At the hybrid DFT (HSE06) level, Ga6N2P3As (P3m1) shows a volume of 17.6 Å³/atom.

According to DFT (r2SCAN), Na2HgSe2 (I4/mmm) ((001) biaxial strain, ε = -1.6%) has a volume of 28.6 Å³/atom.

At the AM05 level, B20 PtAl (P213) (+1.2% uniaxial strain along [111]) shows a volume of 14.4 Å³/atom.

At the rev-vdW-DF2 level, Pb3S2I2 (C2/m) shows a volume of 34.2 Å³/atom.

At the hybrid DFT (HSE06) level, CaIrNiP2 (I-4m2) shows a volume of 15.0 Å³/atom.

At the DFT (LDA) level, Cr2Co (Fd-3m) (-1% biaxial strain in the (111) plane) shows a volume of 10.7 Å³/atom.

At the DFT (PBEsol) level, CoGe2 (Cmce) ((100) biaxial strain, ε = +1.5%) shows a volume of 14.3 Å³/atom.

At the DFT (PBEsol) level, LaAuPdGe2 (I-4m2) shows a volume of 19.6 Å³/atom.

According to SevenNet-0 (machine-learned potential), Mo6B3C (Amm2) (-1% biaxial strain in the (001) plane) has a volume of 11.5 Å³/atom.

According to DFT (r2SCAN), BaAu2SnS4 (I222) has a volume of 26.8 Å³/atom.

According to r2SCAN+D3(BJ), V2MoTe6 (C2/m) (uniaxially strained by -0.75% along [010]) has a volume of 24.9 Å³/atom.

At the PET-MAD-S 1.6 (machine-learned potential) level, MgTi5 (P-6m2) shows a volume of 18.1 Å³/atom.

At the r2SCAN+D3(BJ) level, Ca2SCl2 (P-3m1) shows a volume of 25.4 Å³/atom.

According to HSE12s, Zr4IrGa (I422) has a volume of 20.0 Å³/atom.

According to hybrid DFT (HSE06), CdIn2SnAs4 (I-42m) has a volume of 28.4 Å³/atom.

According to hybrid DFT (HSE06), TlPdF3 (Pm-3m) has a volume of 15.9 Å³/atom.

At the DFT (r2SCAN) level, InGaB2N4 (I-42m) (at 3 GPa) shows a volume of 9.1 Å³/atom.

At the PET-OMAD-S (machine-learned potential) level, BaSnS2 (P2_1/m) shows a volume of 28.4 Å³/atom. In the lab, BaSnS2 (P21/c) shows a volume of 28.57 Å³/atom (diffraction).

At the DFT (r2SCAN) level, VW (R-3m) (4 + 4 superlattice) shows a volume of 14.6 Å³/atom.

At the DFT (PBEsol) level, Ni2ZnGe (P4/mmm) shows a volume of 11.8 Å³/atom.

According to HSE06+D3(BJ), Ta2CdCl6 (C2/m) has a volume of 22.7 Å³/atom.

According to hybrid DFT (HSE06), NbW2MoB4 (Amm2) has a volume of 10.5 Å³/atom.

According to r2SCAN+D3(BJ)-ATM, Hf3S3Se2Te (P3m1) has a volume of 24.8 Å³/atom.

According to MS0, Au2ZnGa2 (P-3m1) has a volume of 17.3 Å³/atom.